| Crystal | Symmetry | System | Theory | Remark | Result | experiment |
|---|---|---|---|---|---|---|
| Ga3BAs4 | P-43m | - | r²SCAN | - | CBM effective mass 0.22 m₀ | - |
| ε-ZrH2 | I4/mmm | neutral vacant Zr site (Va_Zr), supercell of 24 atoms | r²SCAN | - | DOS within ~0.4 eV of EF 0.236 states/eV per atom | - |
| MgAl | R-3m | (10-10) surface, 6.2 Å thick film | LDA | - | work function φ 3.69 eV | - |
| ordered Hf0.5Ti0.5Ge0.5Si1.5 | C2 | - | MACE-MPA-0 (machine-learned potential) | - | Hill-averaged shear modulus GH 91.50 GPa; isotropic Young's modulus in the Voigt–Reuss–Hill (VRH) scheme 226.8 GPa | - |
| ordered In0.25Ga0.75P0.5As0.5 | Cm | - | PBEsol | - | volume per atom 22.6 A^3/atom | - |
| MgPbO2 | P4mm | sheet, 2 layers | HSE06@PBE | doubtful | ionization energy 5.13 eV | - |
| ordered Cd0.5Zn0.5Se0.5Te0.5 | R3m | (11-20) surface, 4.3 Å thick film | r²SCAN | - | average nearest-neighbor distance ⟨dNN⟩ 2.485 angstrom; film thickness (nucleus to nucleus) 2.634 angstrom; minimum atomic pair distance r_min 2.395 angstrom | - |
| Li3Al2GaO6 | P31m | (10-10) surface, 4.6 Å thick film | HSE06@PBE | - | theoretical minimum direct band gap 3.899 eV | - |
| ordered Sr1.5Ca1.5AuZn0.5Hg0.5 | Amm2 | - | PBE+D3 | doubtful: it includes the strain energy of another functional's geometry | ΔE_mix vs. Amm2 Sr3Ca3Au2Hg2 and Amm2 Sr3Ca3Au2Zn2 1.117 meV atom⁻¹ | - |
| MgO | - | (001)-oriented film, with a thickness of about 8 Å | PBEsol | - | ionization energy 5.27 eV | - |
| LaYO3 | P3m1 | (11-20) surface, 3.8 Å film | LDA | - | surface formation energy 1.23 J/m2 | - |
| ordered BiSbSe1.5Te1.5 | Cm | (010) surface, 4.2 Å thick film | PBE | - | surface formation energy 0.14 J/m2 | - |
| ordered MoS1.5Se0.25Te0.25 | Pm | Bi on the S site (Bi_S) (site 5 of 6), substituted fraction x = 1/12 | PBE+D3(BJ) | - | a 5.576 angstrom; unit-cell parameter b 3.223 angstrom; c 12.61 angstrom; mean dopant–neighbour distance over the 3 closest atoms 2.866 angstrom; volumetric strain based on volume per atom 2.901 % | - |
| alpha-GeTe | R3m | (11-20) surface, 12.5 Å thick film | PBEsol | - | ionization energy 4.68 eV | - |
| YNi2Si2 | I4/mmm | - | PBEsol | - | a 3.925 angstrom; c 9.450 angstrom; ρ 5.988 g/cc; average nearest-neighbor distance ⟨dNN⟩ 2.428 angstrom; minimum atomic pair distance r_min 2.279 angstrom | a = 3.955, c = 9.568 Å (powder, X-ray diffraction) |
| ReAg2Cl6 | R-3 | 2D form, 1-layer | rev-vdW-DF2 | - | electron affinity 5.73 eV | - |